Calculated properties

orthorhombic iron carbide [Pnma, orthorhombic] by r2SCAN => density of states within about 0.4 eV of the Fermi level 0.553 states/eV per atom, spin polarisation near the Fermi level -37.50 %, largest spin moment on one atom 2.220 μB
In2Al3P5 [Cm] by PBEsol => lattice constant a 6.889 Å, lattice constant b 19.89 Å, lattice constant c 3.979 Å
MgZnSSe [R3m], (11-20) surface, 10.0 Å film by MACE-MPA-0 (machine-learned potential) => surface energy 0.39 J/m²
bcc iron [Im3̄m, cubic], (111) face, thickness t = 4.9 Å by PBEsol => work function 3.60 eV [experiment: work function = 4.81 eV ((111) face)]
2H-lanthanum dibromide [P6₃/mmc, hexagonal] by PBE+D3(BJ) => lattice constant a 4.076 Å, lattice constant c 13.69 Å, density 5.037 g/cm³, mean distance to the nearest neighbour 3.034 Å, mean spacing of the layers 6.844 Å [experiment: a = 4.099, c = 13.9 Å (diffraction)]
TaMoS4 [C2/m], sheet, 2 layers by PBE+D3(BJ) => cleavage energy 0.58 J/m²
tetragonal Al₂PSb [P4̄m2, tetragonal], neutral Sb-on-P antisite defect, vs. pure elements, 32 atoms/cell by PBE => formation energy 0.75 eV
orthorhombic GaAl₂PAs₂ [Imm2, orthorhombic], (010) face, thickness t = 18.0 Å by PBE => computed band gap 1.04 eV